Calculated properties

HSE run on stannite Cu2FeSnS4 finished: calculated E_g (direct) = 1.52 eV; vs expt.: band gap = 1.39 eV (tetragonal stannite, powder, UV-Vis-NIR absorption)
HSE run on PbLuCuS3 (Cmcm) finished: calculated E_g (direct) = 2.62 eV
HSE run on Au2AsS2 (C2/m) finished: calculated E_g (direct) = 1.76 eV
HSE run on Ra2LaBiO6 (I4/m) finished: calculated E_g (direct) = 3.92 eV, theoretical density = 8.55 g/cc